Crystal  Symmetry  System  Method  Result  measured
FePtNi  I4mm  under biaxial strain of +2.4% in the (110) plane  PET-OMat-S (machine-learned potential)  volume 13.1 Å³ per atom  -
AgTaCl6  R-3  under biaxial strain of -0.75% in the (0001) plane  BEEF-vdW  calculated band gap 2.18 eV  -
Mg2Bi2AsP  C2  -  PBEsol  energy of formation -0.17 eV per atom  -
HfPt2O6  P-31m  -  BLYP  mean electron mass 0.59 electron masses  -
Pb4Ge2SeTe5  P3m1  -  PBEsol  volume 29.9 Å³ per atom  -
MgK2ZnH6  Fm-3m  -  PBEsol  shear modulus (Hill average) 33.96 GPa; Young's modulus (Hill average) 80.44 GPa; elastic constant C11 72.72 GPa; elastic constant C12 27.38 GPa; elastic constant C44 44.52 GPa; highest zone-centre vibration of the computed cell 1362 cm⁻¹  -
Ca2FeO2F2  I4/mmm  -  HSE06  energy of formation -3.00 eV per atom  -
IrCu2Al4  Cmmm  -  r2SCAN  energy of formation -0.53 eV per atom  -
CsSbBr6  R-3  -  r2SCAN  lowest optical phonon at the zone centre (negative if imaginary) 32.88 cm⁻¹  -
Ta8Al  I4/mmm  under biaxial strain of +1% in the (001) plane  BEEF-vdW  density of states within about 0.2 eV of the Fermi level 1.085 states/eV per atom; energy relative to the unstrained cell 2.159 meV/atom; mean in-plane stress, positive in tension 1.748 GPa  -
AlAsO4  P2/c  -  HSE06  volume 8.7 Å³ per atom  AlAsO4 (P3121): volume = 13.61 Å³/atom (173 K, diffraction)
LuSc2InN  P4/mmm  -  WC  density of states within about 0.2 eV of the Fermi level 0.442 states/eV per atom  -